crystal  space group  system  theory  remark  calculated band gap [eV]  measured
Au2 Ga1 Sc1 Zn2  P-3m1  -  HISS  -  0.00  -
In2 S4 Sr1  I422  -  r2SCAN+D3(BJ)  -  2.81  -
Ag5 Al3(100) slab  C2/m  4.6 Å slab  r2SCAN+SOC  -  0.00  -
Au4 Pd3 Y1(100) slab  I4/mmm  6.1 Å slab  GGA-PBEsol  -  0.00  -
Cs2KRbCa4Bi4  I4mm  -  DD-RSH-CAM+SOC  -  1.35  -
Mg4CdHgZn2Se8  Pm  -  evGW0@PBEsol  -  1.83  -
Ga2 Nb1 V2(001) slab  C2/m  14.5 Å slab  HSE  -  0.00  -
NbPtAu  Cmcm  (010) surface, 14.9 Å film  PBEsol+DMFT  -  0.00  -
Mo2 Ni1 Ru3  P-6m2  -  HSE  -  0.00  -
Hg1 Mg1 Te2  I-42d  -  GGA-PBEsol  -  0.78  -
H6 Li1 Mn1 Rb1 Tl1  P3m1  -  HSE  -  2.08  -
Hg4 Mg2 Mn1 Te8 Zn1  I-42m  -  GGA-PBEsol  -  0.21  -
Ge3 Se4(010) slab  C2/m  7.4 Å slab  PBEsol+D3(BJ)  -  0.59  -
Br2 Cl4 K2 Mn1(101) slab  I4/mmm  22.6 Å slab  HSE  -  1.55  -
Br4 Cl8 Cs3 Rb1 Te2  P-4m2  -  DSH  -  4.44  -
Ba1 Sb2 Zn2  -  (100)-cut slab, approximately 13 Å thick, indexed in the unit cell of the ordered structure  HSE  -  0.00  -
Cd1 Mg1 O2  P1  -  LDA  -  0.92  -
TiAgIn  C2/m  (100) surface, 21.4 Å film  HSE  -  0.00  -
B4 Lu2 Rh5  Fmmm  -  HSE  -  0.00  -
TaNbS4  I41md  -  MS2  -  0.00  -
Al1 Au2  Fm-3m  -  r²SCAN  -  0.00  Al1 Au2 (phase not stated): band gap = 0 eV (metallic, no gap)
PtCu5Zn6  Immm  -  HSE  -  0.00  -
Ag1 Au3 Rh2 Zn6  I4mm  -  HSE03  -  0.00  -
CsCl-type LaAg(110) slab  -  15.9 Å slab  WC  -  0.00  bulk LaAg (Pm-3m): band gap = 0 eV (a metal, no gap)
Ta1 Te8 V3  R-3m  -  LDA  -  0.00  -
Bi1 Cl6 Cs1 Pb1(11-20) slab  P312  3.7 Å slab  HSE  -  3.95  -
InGa4P4As  R3m  (11-20) surface, 3.9 Å film  HSE  -  2.53  -
SmNi2Sb2  P4/nmm  -  HSE  not the ground state  0.00  -
As1 Rh1 S1(010) slab  Pca21  11.5 Å slab  HISS  -  1.08  bulk As1 Rh1 S1 (phase not stated): band gap = 1.2 eV
Be1 Cl3 Tl1(110) slab  C2/m  20.4 Å slab  HSE  -  5.36  -
Ca1 O3 V1  -  (100)-cut slab, ≈8 Å thick, O → S substitution at the outermost O sites  GGA-PBEsol  -  0.00  -
Al2 As1 In3 P4  Imm2  -  HSE12  -  2.23  -